Calculated properties

Cr<sub>5</sub>Co in Cmmm, in the unit cell of V<sub>5</sub>Co; DFT (r2SCAN) (remark: doubtful); magnetization M: 0.51 μB/atom
KRuBi<sub>2</sub>O<sub>6</sub> in R3, -3.6% (0001) biaxial strain, out-of-plane dimension fixed; hybrid DFT (HSE06); magnetization M: 0.30 μB/atom
MnS<sub>2</sub> in P-3m1, +3.6% (0001) biaxial strain, out-of-plane dimension fixed; hybrid DFT (HSE06); magnetization M: 1.00 μB/atom
Co<sub>3</sub>Au<sub>3</sub>Sn<sub>2</sub> in Pm; BEEF-vdW; magnetization M: 0.00 μB/atom
Ca2MnO4 in I4/mmm, on the lattice of Ca2TaO4; DFT (r2SCAN); magnetization M: 0.44 μB/atom
NbMn8Ni3 in P3m1; DFT (r2SCAN) (remark: doubtful); magnetization M: 0.95 μB/atom
Rh<sub>2</sub>CoSn in I4/mmm; DFT (LDA); magnetization M: 0.52 μB/atom; vs expt.: saturation moment per atom 0.61 μB
U2RhTl8 in P4/mmm; PBEsol+SOC; magnetization M: 0.36 μB/atom
MnCo<sub>7</sub> in Fm-3m, -1% (001) biaxial strain; LAK; magnetization M: 1.97 μB/atom
Co<sub>3</sub>Ni in R-3m, -1.5% (0001) biaxial strain; LDA+SOC; magnetization M: 1.29 μB/atom
CrB-type MnB, +3% (001) biaxial strain; HISS; magnetization M: 1.43 μB/atom; vs expt.: unstrained MnB (Cmcm): saturation moment per atom 0.77 μB (10 K, vibrating-sample magnetometry)
CoCuP in F-43m, on the lattice of CoCuAs; LDA+SOC; magnetization M: 0.00 μB/atom